Computed values

HSEsol run on orthorhombic perovskite CaO3Ru, (001) surface, 5.3 Å thick (remark: doubtful: it includes the strain energy of another functional's geometry) finished: E_surf = 1.41 J m⁻²
HSE06+BSE run on orthorhombic Cl2Ti (Fmm2), 2D form, 1L finished: lowest direct exciton binding energy = 0.773 eV, EX (lowest bright state) = 1.050 eV
optB88-vdW run on Fe2Co2Pd (I4/mmm), (101) surface, 10.9 Å film finished: density of electronic states g(E) within roughly 0.2 eV on either side of the Fermi level = 0.852 states/eV per atom, DOS spin polarization near EF = -52.02 %, highest spin moment of any atom = 3.094 μ_B
LDA run on tetragonal Ni2ScTi (P4/mmm) finished: density of electronic states g(E) within roughly 0.4 eV on either side of the Fermi level = 0.989 states/eV per atom
HSE06 run on ScTe (P4/nmm), (110) surface, 8.4 Å film finished: density of electronic states g(E) within roughly 0.2 eV on either side of the Fermi level = 0.283 states/eV per atom
PBEsol run on tetragonal AgAs3La2Rh4 (P-4m2), neutral V_Rh defect (site 1 of 3), calculated in a cell of 30 atoms (remark: doubtful: it relaxed to a cell whose proportions differ from the given one's by over 8%) finished: density of electronic states g(E) within roughly 0.4 eV on either side of the Fermi level = 0.554 states/eV per atom
PBEsol run on cubic CIn2OY6 (Fm-3m), neutral In_Y defect, calculated in a cell of 30 atoms finished: density of electronic states g(E) within roughly 0.4 eV on either side of the Fermi level = 0.440 states/eV per atom
N12 run on tetragonal AlCu4 (I4/m) (remark: doubtful: it includes the strain energy of another functional's geometry) finished: ΔEf = -0.14 eV atom⁻¹
r2SCAN+D3(BJ) run on HfNbS2Te2 (P2/m) finished: density of electronic states g(E) within roughly 0.2 eV on either side of the Fermi level = 0.516 states/eV per atom
r2SCAN+SOC run on orthorhombic Ag2IrZn8 (Immm), Au_Ag defect, 1 of 8 replaced (remark: doubtful: it includes the strain energy of another functional's geometry) finished: substitutional energy = -0.71 eV
TASK run on Ni3Ge (Pmmn) finished: density of electronic states g(E) within roughly 0.2 eV on either side of the Fermi level = 0.566 states/eV per atom
LDA run on trigonal Cl3Li6N (P-3m1), (11-20) surface, 7.2 Å thick finished: computed Eg = 1.64 eV
HSE06 run on monoclinic Ba2MgSr8 (C2/m), (110) surface, 6.1 Å thick finished: work function = 2.41 eV
v2-sregTM run on orthorhombic Ce2Ni2Sn (Immm), (001) surface, 3.9 Å thick finished: density of electronic states g(E) within roughly 0.2 eV on either side of the Fermi level = 1.466 states/eV per atom, DOS spin polarization near EF = 77.90 %, highest spin moment of any atom = 1.047 μ_B
r2SCAN run on Zr3Cr2N5 (C2/m), neutral Cr vacancy, 30-atom cell, from the pure elements finished: formation energy E_f = 0.18 eV
PET-OMat-S (machine-learned potential) run on orthorhombic CuTi2V2 (Fmmm) finished: average volume per atom = 14.5 Å3/atom
PBEsol run on rhombohedral perovskite LaNiO3, (11-20) surface, 5.4 Å thick finished: work function = 5.36 eV
N12-SX run on monoclinic Al2Ga3P2Sb3 (Cm), (010) surface, 8.3 Å thick finished: conduction band minimum below the vacuum level = 3.70 eV
HSE06 run on monoclinic BiSbSrZn (C2/m), neutral V_Sr defect, 32-atom cell, chemical potentials of the pure elements (remark: doubtful: it includes the strain energy of another functional's geometry) finished: formation energy E_f = 3.20 eV
HSE06 run on tetragonal ordered Ba0.25Sr0.75S (P4/mmm) finished: lattice parameter a = 4.346 Å, lattice constant c = 12.26 Å, mass density = 3.788 g/cm^3, avg. NN distance rNN = 3.014 Å, closest atom–atom distance = 2.981 Å
PBEsol run on monoclinic Nb4Si3Ta (C2/c), Ge_Si defect (next to 8 Nb and 2 Si), 1 of 12 replaced finished: density of electronic states g(E) within roughly 0.4 eV on either side of the Fermi level = 0.550 states/eV per atom
r2SCAN+D4 run on triclinic As2Cl2Hg3 (P-1), neutral V_As defect, 35-atom cell, chemical potentials of the pure elements (remark: doubtful: it includes the strain energy of another functional's geometry) finished: formation energy E_f = 1.27 eV
HISS run on Zr5Ti5Ge6 (Amm2) finished: density of electronic states g(E) within roughly 0.4 eV on either side of the Fermi level = 0.371 states/eV per atom
r2SCAN run on rhombohedral CZr3 (R-3m) finished: average volume per atom = 18.9 Å3/atom
r2SCAN-L run on Sr2La4Sn3O2 (I4/mmm), (101) surface, 4.8 Å film finished: ionization energy = 2.24 eV
HSE06 run on monoclinic Cd3Hg2S2Se3 (Cm) finished: computed Eg = 0.95 eV
HSE06 run on SrNi2Sb2 (P4/nmm), (100) surface, 8.9 Å film finished: computed Eg = 0.00 eV
PBEsol run on monoclinic CrMnO8Ti2 (Cm) finished: ΔEf = -2.43 eV atom⁻¹
SCAN+rVV10 run on tetragonal O4SnSr2 (P42/ncm) finished: computed largest Eg near the Fermi energy = 3.520 eV, computed HOMO-LUMO gap = 3.520 eV; vs expt.: O4SnSr2 (Cmce): optical gap = 4.6 eV (roughly, at an unstated temperature, by optical absorption)
PBEsol run on tetragonal AlC2Hf (P4/mmm), (110) surface, 11.3 Å thick finished: E_surf = 1.44 J m⁻²
LDA run on rhombohedral Al3InP3Sb (R3m), (11-20) surface, 8.1 Å thick finished: ionization energy = 5.37 eV
r2SCAN run on tetragonal BaGe2Mg4Si (P4/mmm) finished: lattice parameter a = 4.622 Å, lattice constant c = 8.713 Å